First-principles data

[PET-OMat-S (machine-learned potential)] hexagonal Mg4SSe3 [P-6m2, hexagonal]: atomic volume = 24.3 Å³ per atom
[r2SCAN] orthorhombic Th2CeO6 [Immm, orthorhombic]: atomic volume = 14.2 Å³ per atom
[rev-vdW-DF2] Nb3SeS5 [Cm]: atomic volume = 19.9 Å³ per atom
[PET-OMAD-S (machine-learned potential)] monoclinic Ag2CuSn [P2_1/m, monoclinic]: atomic volume = 16.7 Å³ per atom
[PBE] CoAuIn2 [Cmmm]: atomic volume = 20.6 Å³ per atom
[rev-vdW-DF2] FeGa2S4 [P-3m1]: atomic volume = 19.9 Å³ per atom; vs experimental value: volume 19.91 Å³/atom (diffraction)
[PET-OMat-S (machine-learned potential)] monoclinic Al6As3PSb2 [C2, monoclinic]: atomic volume = 25.1 Å³ per atom
[LDA] tetragonal SnSiC2 [P-4m2, tetragonal]: atomic volume = 12.6 Å³ per atom
[r2SCAN+D3(BJ)] 3R-TaS2 [R3m, rhombohedral]: atomic volume = 19.4 Å³ per atom; vs experimental value: TaS2 (Fmm2): volume 35.06 Å³/atom (diffraction)
[PBEsol] tetragonal TiTaNb2C4 [P4mm, tetragonal]: atomic volume = 10.7 Å³ per atom
[MACE-MPA-0 (machine-learned potential)] tetragonal Pb2Si3Ge5 [I-4m2, tetragonal]: atomic volume = 25.2 Å³ per atom
[EAM (force field)] L12 AgPd3: atomic volume = 15.2 Å³ per atom
[PBE+D3(BJ)] CdCl2-type CdBr2 [R-3m]: atomic volume = 29.0 Å³ per atom
[EAM (force field)] CoPt2Cu [Pmmm]: atomic volume = 12.8 Å³ per atom
[PET-OMat-S (machine-learned potential)] hexagonal CsNiCl3 [P6_3/mmc, hexagonal]: atomic volume = 27.7 Å³ per atom; vs experimental value: volume 25.93 Å³/atom (100 K, diffraction)
[EAM (force field)] hexagonal FeNi [P-6m2, hexagonal]: atomic volume = 11.3 Å³ per atom; vs experimental value: FeNi (P4/mmm): volume 11.49 Å³/atom (diffraction)
[PBEsol] C54 TiSi2: atomic volume = 13.8 Å³ per atom; vs experimental value: volume 14.14 Å³/atom (diffraction)
[MACE-MPA-0 (machine-learned potential)] Pd6SiGe2 [P3]: atomic volume = 15.2 Å³ per atom
[AM05] monoclinic Al5Ga3As4Sb4 [Pm, monoclinic]: atomic volume = 26.4 Å³ per atom
[CHGNet 0.3.0 (machine-learned potential)] tetragonal SrCaScVO6 [I-4, tetragonal]: atomic volume = 12.2 Å³ per atom
[PET-OMat-S (machine-learned potential)] D022 TaAl3 [I4/mmm]: atomic volume = 16.0 Å³ per atom; vs experimental value: volume 15.75 Å³/atom (293 K, diffraction)
[r2SCAN] tetragonal RhNiAs [P4/nmm, tetragonal]: atomic volume = 13.1 Å³ per atom; vs experimental value: volume 13.05 Å³/atom (diffraction)
[SCAN] monoclinic In5GaP3As3 [Cm, monoclinic]: atomic volume = 25.9 Å³ per atom
[r2SCAN] orthorhombic HInO2 [Pmn2_1, orthorhombic]: atomic volume = 10.0 Å³ per atom; vs experimental value: volume 9.80 Å³/atom (diffraction)
[PET-MAD-S 1.6 (machine-learned potential)] trigonal GaAlNP [P3m1, trigonal]: atomic volume = 15.5 Å³ per atom
[PBE+D3(BJ)] monoclinic Mo2S3Se [C2/m, monoclinic]: atomic volume = 17.9 Å³ per atom
[PBEsol] triclinic K2Li8TaNbO10 [P1, triclinic]: atomic volume = 10.8 Å³ per atom
[LDA] zinc-blende SiGe [F-43m]: atomic volume = 20.6 Å³ per atom
[PBEsol] orthorhombic Hf3TiO8 [C222, orthorhombic]: atomic volume = 13.2 Å³ per atom
[PBEsol] trigonal In2AlSb3 [P3m1, trigonal]: atomic volume = 32.6 Å³ per atom
[r2SCAN] monoclinic Ni2Pt2GeSi3 [Pm, monoclinic]: atomic volume = 13.9 Å³ per atom
[LDA] AlN [F-43m]: atomic volume = 10.2 Å³ per atom; vs experimental value: AlN (P63mc): volume 10.43 Å³/atom (diffraction)